At the the RPA on the bulk modulus (on r2SCAN's orbitals) level, Zr2TiN2 [C2/m] shows a random phase approximation (RPA) bulk modulus B of 204 GPa.
According to the RPA on the bulk modulus (on r2SCAN's orbitals), monoclinic Mo₂SbS₂ [P2₁/m, #11] has a random phase approximation (RPA) bulk modulus B of 96.4 GPa.
At the the RPA on the bulk modulus (on r2SCAN's orbitals) level, FeB-type TiSi [Pnma] shows a random phase approximation (RPA) bulk modulus B of 146.9 GPa.
According to the RPA on the bulk modulus (on r2SCAN's orbitals), monoclinic PtNiSi₂ [P2₁/m, #11] has a random phase approximation (RPA) bulk modulus B of 186 GPa.
At the the RPA on the bulk modulus (on r2SCAN's orbitals) level, tetragonal Ti₃O₄ [I4/mmm, #139] shows a random phase approximation (RPA) bulk modulus B of 215 GPa.
According to the RPA on the bulk modulus (on r2SCAN's orbitals), spinel Al₅CuS₈ has a random phase approximation (RPA) bulk modulus B of 97.8 GPa.
At the the RPA on the bulk modulus (on r2SCAN's orbitals) level, cubic BiIn [Fm3̄m, #225] shows a random phase approximation (RPA) bulk modulus B of 52 GPa.
At the the RPA on the bulk modulus (on r2SCAN's orbitals) level, orthorhombic Ga₄Ru₃Ni [Pmmm, #47] shows a random phase approximation (RPA) bulk modulus B of 198 GPa.
At the the RPA on the bulk modulus (on r2SCAN's orbitals) level, tetragonal Tc₂Si [I4/mmm, #139] shows a random phase approximation (RPA) bulk modulus B of 283.1 GPa.
At the the RPA on the bulk modulus (on r2SCAN's orbitals) level, orthorhombic MoTaB₂ [Amm2, #38] shows a random phase approximation (RPA) bulk modulus B of 309 GPa.
According to the RPA on the bulk modulus (on r2SCAN's orbitals), D022 Al₃Ta has a random phase approximation (RPA) bulk modulus B of 132 GPa.
According to the RPA on the bulk modulus (on r2SCAN's orbitals), orthorhombic Ni₂LaCa [Amm2, #38] has a random phase approximation (RPA) bulk modulus B of 49.6 GPa.
At the the RPA on the bulk modulus (on r2SCAN's orbitals) level, ThMo2Si2C [P4/mmm] shows a random phase approximation (RPA) bulk modulus B of 202 GPa.
According to the RPA on the bulk modulus (on r2SCAN's orbitals), tetragonal AlAg₂BSe₄ [I4̄, #82] has a random phase approximation (RPA) bulk modulus B of 68 GPa.
When Ga2O3 (R-3c) is measured, the bulk modulus is 220 GPa (powder, synchrotron X-ray diffraction in a diamond-anvil cell). At the the RPA on the bulk modulus (on r2SCAN's orbitals) level, alpha-Ga2O3 [R-3c] shows a random phase approximation (RPA) bulk modulus B of 234.1 GPa.
At the the RPA on the bulk modulus (on r2SCAN's orbitals) level, monoclinic CaBa₃N₂F₂ [Cm, #8] shows a random phase approximation (RPA) bulk modulus B of 58.3 GPa.